Computed values

formula, space group, system, lab value, method, remark, result
monoclinic ordered Sn₀.₁₂₅Si₀.₈₇₅C, "Pm, #6", "N_C defect (site 2 of 8), dopant: N, 12.5%", -, GFN1-xTB (tight binding), -, calculated maximum bandgap in the neighbourhood of the Fermi energy 1.629 eV; calculated energy gap between occupied and unoccupied states 0.000 eV
trigonal ordered Ge₀.₂₅Si₀.₇₅, "P3m1, #156", "As_Ge defect (next to 1 Ge and 3 Si), substituted fraction x = 1/9", -, PBE0, -, calculated maximum bandgap in the neighbourhood of the Fermi energy 0.620 eV; calculated energy gap between occupied and unoccupied states 0.000 eV
ZnV2O6, C2, "neutral O vacancy (site 2 of 3), 36-atom cell", "undoped ZnV2O6 (C2/m): band gap 2.09 eV (powder, diffuse reflectance)", HSEsol, doubtful, calculated maximum bandgap in the neighbourhood of the Fermi energy 1.402 eV
Y4HfZrO10, Amm2, "Ca substituting for Y (site 1 of 2), 1 in 8", -, GGA-PBE, -, calculated maximum bandgap in the neighbourhood of the Fermi energy 4.435 eV; calculated energy gap between occupied and unoccupied states 0.000 eV